First-principles data

PET-MAD-S 1.6+D3(BJ) (machine-learned potential) run on NaAgS (space group F-43m) finished: lowest zone-center optical phonon frequency (negative if imaginary) = 110.5 1/cm
DFT (PBEsol) run on Ag1 B1 (space group No. 166) finished: incompressibility = 148 GPa
hybrid DFT (HSE06) run on Ba1 Cu1 Pd1 Si1 (space group No. 160) finished: theoretical electronic band gap = 0.00 eV
HISS run on ZnO (zinc oxide) finished: lowest zone-center optical phonon frequency (negative if imaginary) = 103.8 1/cm
DFT (PBEsol) run on Li3 Na3 Po2 Te1 (space group No. 44) finished: mean clamped-ion dielectric constant = 5.220, orientationally averaged refractive index in the long-wavelength limit = 2.285
MACE-MPA-0 (machine-learned potential) run on Al1 Ir2 Mo1 (space group No. 123) finished: formation energy = -0.59 eV per atom
DFT (PBEsol) run on chalcopyrite copper gallium telluride finished: second-order elastic constant C44 = 35.50 GPa, maximum phonon frequency at Γ (simulation cell) = 205.1 1/cm, Poisson's ratio (Voigt–Reuss–Hill average) = 0.295, isotropic aggregate V_P = 3.902 km s⁻¹, transverse elastic wave velocity in the polycrystal = 2.102 km s⁻¹, θ_D from the mean sound velocity = 233.4 K; vs lab value: longitudinal speed of sound 3.98 km/s (roughly, by ultrasonic pulses), transverse speed of sound 2.072 km/s, Debye temperature 183 K (chalcopyrite)
B3LYP run on ordered Hf0.5Ti0.5S2 (space group No. 31) finished: theoretical electronic band gap = 1.59 eV
DFT (r2SCAN) run on K2RbSc3Te6 (space group Cm) finished: mean clamped-ion dielectric constant = 6.953, orientationally averaged refractive index in the long-wavelength limit = 2.637
r²SCAN+D3(BJ) run on Pt1 S2 Se1 Sn1 Te1 (space group No. 12), +2.4% [010] uniaxial strain, lateral dimensions fixed finished: ⟨d_NN⟩ = 2.509 angstrom, shortest S nearest-neighbour distance = 2.401 angstrom, d_max from S to its first coordination shell = 2.647 angstrom
PBEsol+DMFT run on ZrVN2 (space group Pmma) finished: largest local d moment surviving at long times in the paramagnet = 0.749 Bohr magnetons, max. instantaneous d moment = 1.861 Bohr magnetons, quasiparticle mass renormalization = 1.945
TASK run on Ag1 Cu1 O4 S1 (space group No. 82) finished: theoretical minimum direct band gap = 1.431 eV